Computed values

mercury(II) telluride (HgTe) in F-43m, no. 216 | AM05 | volume per atom 35 Å3/atom [experiment: volume = 34.01 Å³/atom (diffraction)]
L10 platinum manganese | DFT-r2SCAN (remark: in its own antiferromagnetic order) | net spin moment 0.0 μ_B/atom